Simulation summary

Within G0W0@r2SCAN, InAlTe3 [Cc] is found to have an onset of fast impact ionization (II) by conduction electrons in one-shot GW of 5.43 eV, a calculated G0W0 band gap used for the impact ionization rates of 1.94 eV, a G0W0 onset of fast hole-initiated impact ionisation of 4.1 eV and an electron lifetime τ(Ec + 15 eV) from G_0W_0 of 0.52 fs.
InI (indium monoiodide) [No. 63] was studied in G0W0@r2SCAN, where its onset of fast impact ionization (II) by conduction electrons in one-shot GW equals 4.93 eV, its calculated G0W0 band gap used for the impact ionization rates equals 1.92 eV, its G0W0 onset of fast hole-initiated impact ionisation equals 4.6 eV and its electron lifetime τ(Ec + 15 eV) from G_0W_0 equals 0.49 fs.
Experimentally, YScO3 (amorphous) has a band gap of 6.0 eV (film). Within G0W0@r2SCAN, YScO₃ (yttrium orthoscandate) [No. 62] is found to have an onset of fast impact ionization (II) by conduction electrons in one-shot GW of 9.39 eV, a calculated G0W0 band gap used for the impact ionization rates of 7.12 eV, a G0W0 onset of fast hole-initiated impact ionisation of 16.0 eV and an electron lifetime τ(Ec + 15 eV) from G_0W_0 of 0.79 fs.
When ZnTe (F-43m) is measured, the band gap is 2.26 eV (cubic, 300 K). zinc blende ZnTe was studied in G0W0@r2SCAN, where its onset of fast impact ionization (II) by conduction electrons in one-shot GW equals 6.4 eV, its calculated G0W0 band gap used for the impact ionization rates equals 2.54 eV, its G0W0 onset of fast hole-initiated impact ionisation equals 11.0 eV and its electron lifetime τ(Ec + 15 eV) from G_0W_0 equals 0.57 fs.
In₂TiO₅ (indium titanate) [No. 62] was studied in G0W0@r2SCAN, where its onset of fast impact ionization (II) by conduction electrons in one-shot GW equals 8.61 eV, its calculated G0W0 band gap used for the impact ionization rates equals 3.80 eV, its G0W0 onset of fast hole-initiated impact ionisation equals 11.6 eV and its electron lifetime τ(Ec + 15 eV) from G_0W_0 equals 1.25 fs.
Within G0W0@r2SCAN, PtSeS [No. 156] is found to have an onset of fast impact ionization (II) by conduction electrons in one-shot GW of 4.44 eV, a calculated G0W0 band gap used for the impact ionization rates of 0.60 eV, a G0W0 onset of fast hole-initiated impact ionisation of 3.8 eV and an electron lifetime τ(Ec + 15 eV) from G_0W_0 of 0.57 fs.
ZrSnF₆ [No. 67] was studied in G0W0@r2SCAN, where its onset of fast impact ionization (II) by conduction electrons in one-shot GW equals 8.73 eV, its calculated G0W0 band gap used for the impact ionization rates equals 7.02 eV, its G0W0 onset of fast hole-initiated impact ionisation equals 20.2 eV and its electron lifetime τ(Ec + 15 eV) from G_0W_0 equals 1.52 fs.
Within G0W0@r2SCAN, MoTeSe [No. 186] is found to have an onset of fast impact ionization (II) by conduction electrons in one-shot GW of 2.99 eV, a calculated G0W0 band gap used for the impact ionization rates of 1.03 eV, a G0W0 onset of fast hole-initiated impact ionisation of 3.4 eV and an electron lifetime τ(Ec + 15 eV) from G_0W_0 of 0.50 fs.
MgIn2Se2S2 [R-3m] was studied in G0W0@r2SCAN, where its onset of fast impact ionization (II) by conduction electrons in one-shot GW equals 7.66 eV, its calculated G0W0 band gap used for the impact ionization rates equals 2.57 eV and its electron lifetime τ(Ec + 15 eV) from G_0W_0 equals 0.69 fs.
MgTiN₂ [No. 141] was studied in G0W0@r2SCAN, where its onset of fast impact ionization (II) by conduction electrons in one-shot GW equals 6.14 eV, its calculated G0W0 band gap used for the impact ionization rates equals 0.79 eV, its G0W0 onset of fast hole-initiated impact ionisation equals 4.2 eV and its electron lifetime τ(Ec + 15 eV) from G_0W_0 equals 0.81 fs.
scheelite-type hafnium germanate was studied in G0W0@r2SCAN, where its onset of fast impact ionization (II) by conduction electrons in one-shot GW equals 9.91 eV, its calculated G0W0 band gap used for the impact ionization rates equals 6.91 eV, its G0W0 onset of fast hole-initiated impact ionisation equals 17.5 eV and its electron lifetime τ(Ec + 15 eV) from G_0W_0 equals 1.81 fs.
Within G0W0@r2SCAN, K₂SO₃ (dipotassium sulfite) [No. 164] is found to have an onset of fast impact ionization (II) by conduction electrons in one-shot GW of 9.59 eV, a calculated G0W0 band gap used for the impact ionization rates of 8.35 eV and an electron lifetime τ(Ec + 15 eV) from G_0W_0 of 2.01 fs.
Experiment gives Li2HgSnSe4 (Pmn21) a band gap of 1.93 eV (single crystal). Within G0W0@r2SCAN, Li₂HgSnSe₄ [No. 121] is found to have an onset of fast impact ionization (II) by conduction electrons in one-shot GW of 6.97 eV, a calculated G0W0 band gap used for the impact ionization rates of 2.14 eV, a G0W0 onset of fast hole-initiated impact ionisation of 3.9 eV and an electron lifetime τ(Ec + 15 eV) from G_0W_0 of 0.70 fs.
Within G0W0@r2SCAN, YAlTe₃ [No. 40] is found to have an onset of fast impact ionization (II) by conduction electrons in one-shot GW of 5.23 eV, a calculated G0W0 band gap used for the impact ionization rates of 2.17 eV, a G0W0 onset of fast hole-initiated impact ionisation of 4.6 eV and an electron lifetime τ(Ec + 15 eV) from G_0W_0 of 0.52 fs.
Within G0W0@r2SCAN, BeSnAsP [Cc] is found to have an onset of fast impact ionization (II) by conduction electrons in one-shot GW of 5.47 eV, a calculated G0W0 band gap used for the impact ionization rates of 1.57 eV, a G0W0 onset of fast hole-initiated impact ionisation of 4.7 eV and an electron lifetime τ(Ec + 15 eV) from G_0W_0 of 0.53 fs.
Within G0W0@r2SCAN, ZrSeS₂ [No. 11] is found to have an onset of fast impact ionization (II) by conduction electrons in one-shot GW of 5.52 eV, a calculated G0W0 band gap used for the impact ionization rates of 1.59 eV, a G0W0 onset of fast hole-initiated impact ionisation of 4.6 eV and an electron lifetime τ(Ec + 15 eV) from G_0W_0 of 0.56 fs.
Within G0W0@r2SCAN, Ba₃MoO₆ [No. 14] is found to have an onset of fast impact ionization (II) by conduction electrons in one-shot GW of 9.76 eV, a calculated G0W0 band gap used for the impact ionization rates of 3.93 eV, a G0W0 onset of fast hole-initiated impact ionisation of 10.3 eV and an electron lifetime τ(Ec + 15 eV) from G_0W_0 of 1.20 fs.
ordered Mg₀.₇₅Zn₀.₂₅S [No. 215] was studied in G0W0@r2SCAN, where its onset of fast impact ionization (II) by conduction electrons in one-shot GW equals 9.23 eV, its calculated G0W0 band gap used for the impact ionization rates equals 4.92 eV, its G0W0 onset of fast hole-initiated impact ionisation equals 11.3 eV and its electron lifetime τ(Ec + 15 eV) from G_0W_0 equals 0.71 fs.
Within G0W0@r2SCAN, Cd₂SbAs₂I [No. 15] is found to have an onset of fast impact ionization (II) by conduction electrons in one-shot GW of 4.6 eV, a calculated G0W0 band gap used for the impact ionization rates of 1.77 eV, a G0W0 onset of fast hole-initiated impact ionisation of 3.8 eV and an electron lifetime τ(Ec + 15 eV) from G_0W_0 of 0.51 fs.
Within G0W0@r2SCAN, ordered ZnSe₀.₅S₀.₅ [No. 115] is found to have an onset of fast impact ionization (II) by conduction electrons in one-shot GW of 8.32 eV, a calculated G0W0 band gap used for the impact ionization rates of 3.14 eV, a G0W0 onset of fast hole-initiated impact ionisation of 12.7 eV and an electron lifetime τ(Ec + 15 eV) from G_0W_0 of 0.70 fs.
antiperovskite Sr₃GeO [No. 62] was studied in G0W0@r2SCAN, where its onset of fast impact ionization (II) by conduction electrons in one-shot GW equals 3.7 eV, its calculated G0W0 band gap used for the impact ionization rates equals 1.01 eV, its G0W0 onset of fast hole-initiated impact ionisation equals 7.3 eV and its electron lifetime τ(Ec + 15 eV) from G_0W_0 equals 0.34 fs.
Within G0W0@r2SCAN, AlSiCN [P3m1] is found to have an onset of fast impact ionization (II) by conduction electrons in one-shot GW of 8.87 eV, a calculated G0W0 band gap used for the impact ionization rates of 4.93 eV, a G0W0 onset of fast hole-initiated impact ionisation of 7.7 eV and an electron lifetime τ(Ec + 15 eV) from G_0W_0 of 1.05 fs.
Sr₃MoO₆ [No. 148] was studied in G0W0@r2SCAN, where its onset of fast impact ionization (II) by conduction electrons in one-shot GW equals 8.93 eV, its calculated G0W0 band gap used for the impact ionization rates equals 4.58 eV, its G0W0 onset of fast hole-initiated impact ionisation equals 13.9 eV and its electron lifetime τ(Ec + 15 eV) from G_0W_0 equals 1.20 fs.
PbB₂Se₄ [No. 97] was studied in G0W0@r2SCAN, where its onset of fast impact ionization (II) by conduction electrons in one-shot GW equals 4.88 eV, its calculated G0W0 band gap used for the impact ionization rates equals 2.85 eV, its G0W0 onset of fast hole-initiated impact ionisation equals 4.5 eV and its electron lifetime τ(Ec + 15 eV) from G_0W_0 equals 0.59 fs.
Within G0W0@r2SCAN, Ca3BN3 [P4/mmm] is found to have an onset of fast impact ionization (II) by conduction electrons in one-shot GW of 6.49 eV, a calculated G0W0 band gap used for the impact ionization rates of 1.71 eV, a G0W0 onset of fast hole-initiated impact ionisation of 12.0 eV and an electron lifetime τ(Ec + 15 eV) from G_0W_0 of 0.55 fs.
ordered Mg₀.₅Cd₀.₅Br₂ [No. 166] was studied in G0W0@r2SCAN, where its onset of fast impact ionization (II) by conduction electrons in one-shot GW equals 10.05 eV, its calculated G0W0 band gap used for the impact ionization rates equals 5.40 eV, its G0W0 onset of fast hole-initiated impact ionisation equals 13.7 eV and its electron lifetime τ(Ec + 15 eV) from G_0W_0 equals 1.16 fs.
When YPO4 (I41/amd) is measured, the band gap is 8.1 eV. Within G0W0@r2SCAN, xenotime yttrium(III) phosphate [No. 141] is found to have an onset of fast impact ionization (II) by conduction electrons in one-shot GW of 12.19 eV, a calculated G0W0 band gap used for the impact ionization rates of 9.27 eV, a G0W0 onset of fast hole-initiated impact ionisation of 18.0 eV and an electron lifetime τ(Ec + 15 eV) from G_0W_0 of 2.71 fs.
Na₄P₂S₆ (sodium hexathiohypodiphosphate) [No. 12] was studied in G0W0@r2SCAN, where its onset of fast impact ionization (II) by conduction electrons in one-shot GW equals 7.61 eV, its calculated G0W0 band gap used for the impact ionization rates equals 4.92 eV, its G0W0 onset of fast hole-initiated impact ionisation equals 9.0 eV and its electron lifetime τ(Ec + 15 eV) from G_0W_0 equals 0.81 fs.
Measurements on SrHfO3 (Pnma) find a band gap of 6.1 eV (film, spectroscopic ellipsometry). orthorhombic perovskite strontium hafnium oxide [No. 62] was studied in G0W0@r2SCAN, where its onset of fast impact ionization (II) by conduction electrons in one-shot GW equals 10.3 eV, its calculated G0W0 band gap used for the impact ionization rates equals 6.54 eV, its G0W0 onset of fast hole-initiated impact ionisation equals 14.3 eV and its electron lifetime τ(Ec + 15 eV) from G_0W_0 equals 1.20 fs.
Within G0W0@r2SCAN, BaBe₃O₄ [No. 190] is found to have an onset of fast impact ionization (II) by conduction electrons in one-shot GW of 11.63 eV, a calculated G0W0 band gap used for the impact ionization rates of 6.72 eV, a G0W0 onset of fast hole-initiated impact ionisation of 10.1 eV and an electron lifetime τ(Ec + 15 eV) from G_0W_0 of 3.02 fs.
Within G0W0@r2SCAN, Pb(OH)Cl (lead chloride hydroxide) [No. 62] is found to have an onset of fast impact ionization (II) by conduction electrons in one-shot GW of 8.16 eV, a calculated G0W0 band gap used for the impact ionization rates of 5.29 eV and an electron lifetime τ(Ec + 15 eV) from G_0W_0 of 0.92 fs.